DFT results

Calculations on the point defect Al$_\text{i}$ in triclinic AgZn$_{3}$InS$_{5}$ in P1, No. 1 with r2SCAN, against HSE06's band edges yield a defect donor level below the conduction band edge of 0.18 eV, an acceptor ionization energy of 2.23 eV and a deepest defect transition level, from the nearer of the VBM and CBM of 1.04 eV.
With DFT (r2SCAN), we obtain for orthorhombic Sr$_{3}$CaS$_{4}$(201) in Cmmm, No. 65 a specific surface energy of 0.46 J/m².
Calculations on NaNdTi2O6 in Pmn21 with HSE06+D3 yield a V/N of 11.0 A^3/atom.
Calculations on Cr$_{2}$AlC MAX phase in P6$_{3}$/mmc, No. 194 with DFT (LDA) yield a compression modulus of 214 GPa. When it is measured, the bulk modulus is 138 GPa (polycrystal, ultrasonic speeds of sound).
Calculations on Na4Ba3As4 in Immm with r2SCAN+rVV10 yield a V/N of 27.5 A^3/atom.
With DFT (r2SCAN), we obtain for monoclinic Ga$_{4}$TeSe$_{3}$ in Cm, No. 8 a compression modulus of 20 GPa.
With hybrid DFT (HSE06), we obtain for cubic NiGe$_{53}$ in F-43m, No. 216 a calculated band gap of 0.00 eV.
With DFT (r2SCAN), we obtain for rhombohedral Al$_{28}$C$_{21}$P in R3, No. 146 (NM calculation) a ΔE$_{f}$ of -0.07 eV/atom.
Calculations on the (010) surface of beta′-MoO3 in P21/c with r2SCAN+U+rVV10 yield a specific surface energy of 0.53 J/m².
Calculations on orthorhombic Nb$_{5}$Bi in Cmmm, No. 65 with DFT (r2SCAN) yield a modulus of elasticity in shear of 36 GPa and a Young's modulus (Y) of 102 GPa.
With r2SCAN+U, we obtain for monoclinic ErNiO$_{3}$ a compression modulus of 200 GPa.
With r2SCAN+rVV10, we obtain for tetragonal Hf$_{2}$Si in I4/mcm, No. 140 a particle elongation (Gibbs–Wulff construction) of 1, a particle flatness (Wulff model) of 1.04, an average surface energy of the equilibrium crystal shape of 2.55 J/m², a formation energy at a particle size of 5 nm of -0.443 eV/atom, a degree of sphericity of the equilibrium crystal habit of 0.96 and an A({001})/A$_{total}$ from the Wulff construction of 3.9 %.
With hybrid DFT (HSE06), we obtain for Li6TeO6 in R-3 a V/N of 9.8 A^3/atom. Measurements on Li6TeO6 (R-3) find a volume of 9.70 Å³/atom (diffraction).
Calculations on orthorhombic Ca$_{3}$YTe$_{4}$(201) in Cmmm, No. 65 with r2SCAN+rVV10 yield a workfunction of 2.71 eV.
Calculations on hexagonal Y$_{5}$Sb$_{3}$ in P6$_{3}$/mcm, No. 193 (NM calculation) with r2SCAN+rVV10 yield a density of 6.15 g/cm3, an atomization energy per atom of 4.88 eV/atom and an electronic density of states at the Fermi level N(E$_{F}$) of 0.851 per eV per atom.
With r2SCAN+rVV10, we obtain for orthorhombic Sc$_{3}$Sb$_{2}$Se(010) in Immm, No. 71 a specific surface energy of 0.70 J/m².
Calculations on tetragonal Ti$_{3}$SnO$_{8}$(110) in P-42$_{1}$m, No. 113 with DFT (r2SCAN) yield an ionization potential (IP) of 7.78 eV.
Calculations on triclinic Sr$_{4}$BiOsV$_{6}$O$_{22}$ in P1, No. 1 with DFT (r2SCAN) yield a V/N of 13.8 A^3/atom.
Calculations on the (111) surface of ZrO2 in Pbcn (on: cation) with DFT (r2SCAN) yield an E$_{ad}$ of NH$_{3}$ on a metal(loid) cation of -1.59 eV.
Calculations on tetragonal Cd$_{4}$MnTe$_{5}$ in I-4, No. 82 with r2SCAN+rVV10 yield a net magnetization of 0.00 μB per atom.
With DFT (r2SCAN), we obtain for MnNi6As in P4/mmm a modulus of elasticity in shear of 88 GPa and a Young's modulus (Y) of 228 GPa.
With DFT (r2SCAN), we obtain for Sc4SnN3 in P63/mmc a particle elongation (Gibbs–Wulff construction) of 1.35, a particle flatness (Wulff model) of 1, an area fraction of the dominant facet family in the Wulff shape of 50 %, an average surface energy of the equilibrium crystal shape of 1.643 J/m², a formation energy at a particle size of 5 nm of -1.618 eV/atom and a degree of sphericity of the equilibrium crystal habit of 0.93.
With r2SCAN+rVV10, we obtain for the (131) surface of Ti6ON5 in C2/m a specific surface energy of 1.76 J/m².
With DFT (r2SCAN), we obtain for the (21-30) surface of YPd2Al3 in P6/mmm a specific surface energy of 1.60 J/m².
With r2SCAN+rVV10, with faces that a learned potential relaxed and DFT didn't, we obtain for tetragonal Ag$_{8}$Au in I4/mmm, No. 139 a formation energy of a 5 nm nanoparticle from MLIP-relaxed slabs (no DFT relaxation) of 0.146 eV/atom.
Calculations on monoclinic Sn$_{3}$WO$_{6}$ in C2/c, No. 15 with HSE06 with spin-orbit coupling where it matters, at 300 K yield an electron density-of-states effective mass (HSE06) of 1.63 m_0.
Calculations on monoclinic In$_{10}$SnS$_{14}$ in Pm, No. 6 with G0W0 with the Bethe-Salpeter equation (from r2SCAN) yield a lowest direct exciton energy (G0W0+BSE) of 1.87 eV and a calculated excitonic binding energy entering the optical bandgap of 0.18 eV.
With r2SCAN+rVV10, we obtain for triclinic Ca$_{4}$TiN$_{4}$ in P-1, No. 2 a V/N of 15.5 A^3/atom. Measurements on Ca4TiN4 (P-1) find a volume of 15.77 Å³/atom (diffraction).
With DFT (r2SCAN), we obtain for cubic Sc$_{4}$C$_{3}$(211) in I-43d, No. 220 (remark: may be polar) a specific surface energy of 1.96 J/m².
With the Bethe-Salpeter equation (on r2SCAN's bands), we obtain for rhombohedral LuAuO$_{2}$ in R-3m, No. 166 a BSE binding energy of the lowest singlet exciton of 0.214 eV, a first bright exciton energy above S$_{1}$ of 0.000 meV, an energy difference ΔE between the first non-dark singlet state and the lowest singlet state of 0.000 meV, a total oscillator strength of the first bright excitonic transition of 5.33 per nm³ and an oscillator strength of the first bright exciton along its strongest polarization direction of 8.0 per nm³.
With r2SCAN, against HSE06's band edges, we obtain for the point defect O$_\text{i}$ in tetragonal MgCdSi$_{2}$P$_{4}$ in I-4, No. 82 an acceptor ionization energy of 1.94 eV and a deepest defect transition level, from the nearer of the VBM and CBM of 0.17 eV.
With DFT (r2SCAN), we obtain for orthorhombic Sc$_{3}$Ni$_{2}$Al$_{4}$ in Cmcm, No. 63 a modulus of elasticity in shear of 82 GPa and a Young's modulus (Y) of 199 GPa.